Computed values

Task: estimate the a learned potential, on a structure that the potential relaxed and DFT didn't result for monoclinic SrAg₂As₂O₇ [C2, monoclinic].
Answer: volume by a learned potential, on a structure that it relaxed and DFT didn't 15.71 Å³ per atom, formation energy by a learned potential, on a structure that it relaxed and DFT didn't -1.544 eV per atom and energy above rivals by a learned potential, on a structure that it relaxed and DFT didn't 73 meV per atom

Task: estimate the a learned potential, on a structure that the potential relaxed and DFT didn't result for Pt3GeSe5 [P21].
Answer: volume by a learned potential, on a structure that it relaxed and DFT didn't 19.06 Å³ per atom, formation energy by a learned potential, on a structure that it relaxed and DFT didn't -0.300 eV per atom and energy above rivals by a learned potential, on a structure that it relaxed and DFT didn't 187 meV per atom

Q: What does a learned potential, on a structure that the potential relaxed and DFT didn't give for tetragonal Pd₁₀Co₅S₂ [I4̄m2, tetragonal]?
A: The volume by a learned potential, on a structure that it relaxed and DFT didn't is 14.09 Å³ per atom, the formation energy by a learned potential, on a structure that it relaxed and DFT didn't is -0.063 eV per atom and the energy above rivals by a learned potential, on a structure that it relaxed and DFT didn't is 106 meV per atom.

Q: What does a learned potential, on a structure that the potential relaxed and DFT didn't give for CsAgFeCrV2O9 [P21/m]?
A: The volume by a learned potential, on a structure that it relaxed and DFT didn't is 15.30 Å³ per atom, the formation energy by a learned potential, on a structure that it relaxed and DFT didn't is -2.050 eV per atom and the energy above rivals by a learned potential, on a structure that it relaxed and DFT didn't is 45 meV per atom.

Task: estimate the a learned potential, on a structure that the potential relaxed and DFT didn't result for orthorhombic WNb₂C₃ [Pnma, orthorhombic].
Answer: volume by a learned potential, on a structure that it relaxed and DFT didn't 10.79 Å³ per atom, formation energy by a learned potential, on a structure that it relaxed and DFT didn't -0.452 eV per atom and energy above rivals by a learned potential, on a structure that it relaxed and DFT didn't 72 meV per atom

Q: What does a learned potential, on a structure that the potential relaxed and DFT didn't give for tetragonal NbTiMnN₂ [P4/nmm, tetragonal]?
A: The volume by a learned potential, on a structure that it relaxed and DFT didn't is 10.47 Å³ per atom, the formation energy by a learned potential, on a structure that it relaxed and DFT didn't is -1.145 eV per atom and the energy above rivals by a learned potential, on a structure that it relaxed and DFT didn't is 83 meV per atom.

Q: What does a learned potential, on a structure that the potential relaxed and DFT didn't give for GeAs2S [Pmmn]?
A: The volume by a learned potential, on a structure that it relaxed and DFT didn't is 21.53 Å³ per atom, the formation energy by a learned potential, on a structure that it relaxed and DFT didn't is -0.173 eV per atom and the energy above rivals by a learned potential, on a structure that it relaxed and DFT didn't is 24 meV per atom.

Task: estimate the a learned potential, on a structure that the potential relaxed and DFT didn't result for In2CrTe6 [P-1].
Answer: volume by a learned potential, on a structure that it relaxed and DFT didn't 31.61 Å³ per atom, formation energy by a learned potential, on a structure that it relaxed and DFT didn't -0.266 eV per atom and energy above rivals by a learned potential, on a structure that it relaxed and DFT didn't 61 meV per atom

In experiments on MoN (P63mc), the volume is 10.01 Å³/atom (diffraction). In experiments on MoN (phase not stated), the formation enthalpy is -17 kcal/mol.
Task: estimate the a learned potential, on a structure that the potential relaxed and DFT didn't result for orthorhombic molybdenum mononitride (MoN) [Pnma, orthorhombic].
Answer: volume by a learned potential, on a structure that it relaxed and DFT didn't 9.90 Å³ per atom, formation energy by a learned potential, on a structure that it relaxed and DFT didn't -0.450 eV per atom and energy above rivals by a learned potential, on a structure that it relaxed and DFT didn't -21 meV per atom

Task: estimate the a learned potential, on a structure that the potential relaxed and DFT didn't result for LaPt3O4 [Pm-3n].
Answer: volume by a learned potential, on a structure that it relaxed and DFT didn't 12.89 Å³ per atom, formation energy by a learned potential, on a structure that it relaxed and DFT didn't -1.330 eV per atom and energy above rivals by a learned potential, on a structure that it relaxed and DFT didn't 230 meV per atom

Experimentally, LiCrO2 (R-3m) has a volume of 8.76 Å³/atom (diffraction).
Q: What does a learned potential, on a structure that the potential relaxed and DFT didn't give for monoclinic lithium chromium oxide (LiCrO₂) [C2/c, monoclinic]?
A: The volume by a learned potential, on a structure that it relaxed and DFT didn't is 8.43 Å³ per atom, the formation energy by a learned potential, on a structure that it relaxed and DFT didn't is -2.348 eV per atom and the energy above rivals by a learned potential, on a structure that it relaxed and DFT didn't is 48 meV per atom.

Task: estimate the a learned potential, on a structure that the potential relaxed and DFT didn't result for monoclinic Rh₂Nb₃As₂ [C2/c, monoclinic].
Answer: volume by a learned potential, on a structure that it relaxed and DFT didn't 15.97 Å³ per atom, formation energy by a learned potential, on a structure that it relaxed and DFT didn't -0.417 eV per atom and energy above rivals by a learned potential, on a structure that it relaxed and DFT didn't 274 meV per atom

Q: What does a learned potential, on a structure that the potential relaxed and DFT didn't give for Tb2Fe2C3 [P-4m2]?
A: The volume by a learned potential, on a structure that it relaxed and DFT didn't is 13.89 Å³ per atom, the formation energy by a learned potential, on a structure that it relaxed and DFT didn't is -0.166 eV per atom and the energy above rivals by a learned potential, on a structure that it relaxed and DFT didn't is 135 meV per atom.

Q: What does a learned potential, on a structure that the potential relaxed and DFT didn't give for HoNiPb5 [P4/mmm]?
A: The volume by a learned potential, on a structure that it relaxed and DFT didn't is 26.45 Å³ per atom, the formation energy by a learned potential, on a structure that it relaxed and DFT didn't is -0.030 eV per atom and the energy above rivals by a learned potential, on a structure that it relaxed and DFT didn't is 201 meV per atom.

Q: What does a learned potential, on a structure that the potential relaxed and DFT didn't give for orthorhombic ZrBi₂O₅ [Pnma, orthorhombic]?
A: The volume by a learned potential, on a structure that it relaxed and DFT didn't is 15.90 Å³ per atom, the formation energy by a learned potential, on a structure that it relaxed and DFT didn't is -2.017 eV per atom and the energy above rivals by a learned potential, on a structure that it relaxed and DFT didn't is 150 meV per atom.

Task: estimate the a learned potential, on a structure that the potential relaxed and DFT didn't result for SiB5C [C2/m].
Answer: volume by a learned potential, on a structure that it relaxed and DFT didn't 8.72 Å³ per atom, formation energy by a learned potential, on a structure that it relaxed and DFT didn't -0.011 eV per atom and energy above rivals by a learned potential, on a structure that it relaxed and DFT didn't 102 meV per atom

Q: What does a learned potential, on a structure that the potential relaxed and DFT didn't give for cubic AgCoAs [F4̄3m, cubic]?
A: The volume by a learned potential, on a structure that it relaxed and DFT didn't is 16.22 Å³ per atom, the formation energy by a learned potential, on a structure that it relaxed and DFT didn't is 0.225 eV per atom and the energy above rivals by a learned potential, on a structure that it relaxed and DFT didn't is 451 meV per atom.

Q: What does a learned potential, on a structure that the potential relaxed and DFT didn't give for monoclinic AgAs₂ [C2/c, monoclinic]?
A: The volume by a learned potential, on a structure that it relaxed and DFT didn't is 21.07 Å³ per atom, the formation energy by a learned potential, on a structure that it relaxed and DFT didn't is 0.086 eV per atom and the energy above rivals by a learned potential, on a structure that it relaxed and DFT didn't is 86 meV per atom.

Task: estimate the a learned potential, on a structure that the potential relaxed and DFT didn't result for Mg2Cd2TlBiAs4 [P2/m].
Answer: volume by a learned potential, on a structure that it relaxed and DFT didn't 24.48 Å³ per atom, formation energy by a learned potential, on a structure that it relaxed and DFT didn't -0.228 eV per atom and energy above rivals by a learned potential, on a structure that it relaxed and DFT didn't 93 meV per atom

Task: estimate the a learned potential, on a structure that the potential relaxed and DFT didn't result for tetragonal ZnTc₄W₂Hf₃ [P4mm, tetragonal].
Answer: volume by a learned potential, on a structure that it relaxed and DFT didn't 16.41 Å³ per atom, formation energy by a learned potential, on a structure that it relaxed and DFT didn't -0.256 eV per atom and energy above rivals by a learned potential, on a structure that it relaxed and DFT didn't 82 meV per atom

Q: What does a learned potential, on a structure that the potential relaxed and DFT didn't give for cubic AlRuMnZr₃O [F4̄3m, cubic]?
A: The volume by a learned potential, on a structure that it relaxed and DFT didn't is 15.37 Å³ per atom, the formation energy by a learned potential, on a structure that it relaxed and DFT didn't is -1.194 eV per atom and the energy above rivals by a learned potential, on a structure that it relaxed and DFT didn't is 13 meV per atom.

Q: What does a learned potential, on a structure that the potential relaxed and DFT didn't give for La2CoN2 [I4/mmm]?
A: The volume by a learned potential, on a structure that it relaxed and DFT didn't is 17.08 Å³ per atom, the formation energy by a learned potential, on a structure that it relaxed and DFT didn't is -1.096 eV per atom and the energy above rivals by a learned potential, on a structure that it relaxed and DFT didn't is 66 meV per atom.

Task: estimate the a learned potential, on a structure that the potential relaxed and DFT didn't result for rhombohedral InPd₃As₃ [R3̄m, rhombohedral].
Answer: volume by a learned potential, on a structure that it relaxed and DFT didn't 17.94 Å³ per atom, formation energy by a learned potential, on a structure that it relaxed and DFT didn't -0.207 eV per atom and energy above rivals by a learned potential, on a structure that it relaxed and DFT didn't 268 meV per atom

Task: estimate the a learned potential, on a structure that the potential relaxed and DFT didn't result for orthorhombic InCo₂La₂ [Cmmm, orthorhombic].
Answer: volume by a learned potential, on a structure that it relaxed and DFT didn't 23.13 Å³ per atom, formation energy by a learned potential, on a structure that it relaxed and DFT didn't -0.254 eV per atom and energy above rivals by a learned potential, on a structure that it relaxed and DFT didn't 25 meV per atom